MgSc<sub>2</sub>GeO<sub>6</sub> (R3, rhombohedral) by MS0 => average electron effective mass 0.74 m₀
Sr2InBi5 (Cmmm) by rVV10 => calculated electronic band gap 0.00 eV
Ba<sub>3</sub>N (Cmme, orthorhombic) by MACE-MPA-0 (machine-learned potential) (remark: doubtful: it relaxed to a cell whose proportions differ from the given one's by over 8%) => E<sub>form</sub> -0.23 eV/atom
Ti<sub>2</sub>Al<sub>3</sub>Co<sub>3</sub> (R-3m, rhombohedral) by r2SCAN => atomic volume 13.1 Å3/atom
CsInMo<sub>2</sub>O<sub>8</sub> (P-3m1, trigonal), -2.4% [11-20] uniaxial strain by PBEsol (remark: doubtful) => hole effective mass (harmonic mean over directions) 3.235 m₀
Ag3PS4 (Pmn21), -3.6% uniaxial strain along [010] by r2SCAN (remark: doubtful) => hole effective mass (harmonic mean over directions) 0.828 m₀
TiMo<sub>2</sub>Se<sub>6</sub> (P3m1, trigonal) by r²SCAN+D3(BJ) => density of states within about 0.2 eV of the Fermi energy 0.160 states/eV per atom
GeCu<sub>2</sub>O<sub>4</sub> (C2/c, monoclinic), (110) plane strained biaxially by -1.5% by HSE06 => calculated lowest direct band-gap energy E<sub>dir</sub> 3.880 eV, maximum atom-resolved spin moment 0.740 μ_B; vs lab value: GeCu2O4 (I41/amd): ordered moment = 0.89 μB (for Cu, roughly, at 2 K, by neutron diffraction, on a powder)
HfTa<sub>3</sub> (Fm-3m, cubic) by AM05 => density of states within about 0.2 eV of the Fermi energy 1.519 states/eV per atom, mean Fermi velocity ⟨v<sub>F</sub>⟩ 4.822 10⁵ m/s
CoNiCu3 (Cm) by PBEsol => density of states within about 0.4 eV of the Fermi energy 0.704 states/eV per atom, spin polarization around the Fermi energy -47.78 %, maximum atom-resolved spin moment 1.639 μ_B, energy relative to the I4mm ordering 0.698 meV atom⁻¹
Ti<sub>4</sub>SnSiN<sub>2</sub> (P-6m2, hexagonal) by PBEsol+DMFT => max. long-lived d moment (PM state) 0.135 μ_B, highest instantaneous on-site magnetic moment of the d electrons 1.577 μ_B, quasiparticle mass renormalization 1.183
Ba<sub>5</sub>SrLa<sub>2</sub>Zn<sub>8</sub> (I4/mmm, tetragonal) by r2SCAN => atomic volume 31.2 Å3/atom
In2PSb (Pmc21) by HSE06 => atomic volume 30.0 Å3/atom
orthorhombic cesium lead tribromide (Pnma, orthorhombic), (010) plane strained biaxially by -0.5% by PBEsol => average electron effective mass 0.65 m₀
CoNi<sub>2</sub>InSb (P3m1, trigonal) by vdW-DF-cx => E<sub>form</sub> 0.10 eV/atom
SrFeAl<sub>2</sub> (Cmcm, orthorhombic) by r2SCAN (remark: not the ground state) => density of states within about 0.2 eV of the Fermi energy 0.541 states/eV per atom, spin polarization around the Fermi energy -14.57 %, maximum atom-resolved spin moment 2.452 μ_B
TaMn<sub>2</sub>Ga (P4/mmm, tetragonal), (001) plane strained biaxially by +1.2% by PET-OMat-S (machine-learned potential) => elastic strain energy 3.116 meV atom⁻¹, average in-plane stress (tensile positive) 2.953 GPa
CdGePAs (Cc) by PET-OMAD-S (machine-learned potential) => atomic volume 23.5 Å3/atom
CaNi<sub>2</sub>GeSi (P4/nmm, tetragonal) by r2SCAN => density ρ 5.521 g/cm³, mean nearest-neighbor separation 2.482 Å, length of lattice vector a 4.061 Å, c-axis lattice parameter 9.419 Å, mean first-shell distance ⟨R⟩ for the Ni site 2.354 Å
double perovskite barium indium niobate by HSE06 => density ρ 6.761 g/cm³, mean nearest-neighbor separation 2.188 Å, length of lattice vector a 8.283 Å, average nearest-neighbor distance at the 6-coordinate In site 2.162 Å; vs lab value: a = 8.282 Å (diffraction)
Hf<sub>6</sub>CoSe<sub>2</sub> (P-62m, hexagonal) by rVV10 => minimum optical phonon frequency ω<sub>min</sub> at the Γ point (imaginary modes negative) 77.47 cm⁻¹
InAl<sub>5</sub>As<sub>3</sub>Bi<sub>3</sub> (P3m1, trigonal) by MS1 => atomic volume 28.5 Å3/atom
Ag<sub>2</sub>SnSe<sub>3</sub> (Cmc2<sub>1</sub>, orthorhombic), (001) plane strained biaxially by -4.5%, remaining dimensions unchanged by HLE17 => calculated electronic band gap 0.48 eV; vs lab value: unstrained Ag2SnSe3 (phase not stated): band gap = 0.81 eV (293 K, photoelectric gap, photoconductivity)
AuCu<sub>3</sub> (P4/nmm, tetragonal) by TM => calculated electronic band gap 0.00 eV; vs lab value: AuCu3 (phase not stated): band gap = 0 eV (metallic, no gap)
Mg<sub>2</sub>Ta<sub>2</sub>Sc (I4/mmm, tetragonal) by PBEsol => minimum optical phonon frequency ω<sub>min</sub> at the Γ point (imaginary modes negative) 64.54 cm⁻¹
Cd3PbS4 (Pm-3m) by LDA => atomic volume 20.7 Å3/atom
face-centered cubic Rn by rVV10 => elastic stiffness constant C<sub>44</sub> 4.83 GPa, ν<sub>H</sub> 0.291
V<sub>10</sub>CuAu (C2/m, monoclinic) by r2SCAN => density of states within about 0.4 eV of the Fermi energy 1.018 states/eV per atom
RaSrCaFeS6 (F-43m), spins alternating (001) planes by HSE03 => calculated electronic band gap 0.00 eV
Sc<sub>2</sub>YAlN<sub>4</sub> (P4mm, tetragonal) by HSE06 => atomic volume 11.7 Å3/atom
W<sub>6</sub>AgSe<sub>8</sub> (R-3, rhombohedral) by SevenNet-l3i5 (machine-learned potential) => elastic stiffness constant C<sub>44</sub> 21.87 GPa, ν<sub>H</sub> 0.357, longitudinal wave velocity of the polycrystalline aggregate 2.701 km s⁻¹, transverse elastic wave velocity in the polycrystal 1.273 km s⁻¹, Debye temperature (elastic) 153.0 K
MgCrGaO<sub>4</sub> (Imma, orthorhombic) by PBEsol (remark: not the ground state) => onset of the high-absorption region (α ≥ 10/μm) 4.210 eV, reflectance at 589 nm 15.50 %, real part of the complex refractive index at 589 nm 2.287, imaginary part of the refractive index at 589 nm 0.149, real part of the complex refractive index at 193 nm 1.988, imaginary part of the refractive index at 193 nm 1.309